According to WC, a two-dimensional crystal of MoSSe (remark: doubtful) has an E_vac − E_CBM of 4.33 eV.

At the r²SCAN level, hafnon (HfSiO₄) shows a lowest Γ-point phonon frequency excluding acoustic modes (imaginary reported as negative) of 145.0 cm⁻¹.

According to r²SCAN, Zr₂CO in P4/mmm has a c13 of 90.28 GPa, a c33 of 523.9 GPa, a c44 of 111.1 GPa, a ν (Hill average) of 0.249, an isotropic aggregate V_P of 7.726 km s⁻¹ and a transverse wave speed c_T in a polycrystalline solid of 4.468 km s⁻¹.

At the GGA-PBEsol level, K2CaC2O6 in R-3m (-2% biaxial strain in the (10-10) plane) shows a (10-10) out-of-plane strain of 1.260 %.

According to PBE+D3, beta-GaS in P63/mmc (-2.25% biaxial strain in the (0001) plane, other dimensions held) (remark: without LO-TO splitting) has a highest-frequency Γ mode without LO–TO splitting of 382 cm⁻¹. In the lab, unstrained GaS (layered hexagonal, P63/mmc) shows a highest zone-centre phonon of 359 cm⁻¹ (Raman spectroscopy).

According to GGA-PBE, YGaN₂ in P3m1 has a computed E_g of 0.80 eV.

According to GFN1-xTB (tight binding), HfTi₃O₈ in Immm has a mean atomic volume of 9.7 Å3/atom.

At the GGA-PBEsol level, Pb₂ZrTiO₆ in Pmm2 (+1% (001) biaxial strain, out-of-plane dimension fixed) shows a computed E_g of 2.27 eV.

According to GGA-PBE, NiPdGe in P-62m has an E_f of -0.42 eV/atom.

According to HSEsol, a two-dimensional crystal of GeSb₂Se₄ (-1% in-plane uniaxial strain perpendicular to the shortest lattice vector) has a computed E_g^dir of 0.616 eV.

According to GGA-PBEsol, TiGeSi₂O₈ in P3m1 has an E_f of -2.57 eV/atom.

At the r²SCAN level, paraelectric LiTaO₃ ((0001) biaxial strain, ε = +3%) shows a (0001) out-of-plane strain of -2.057 %.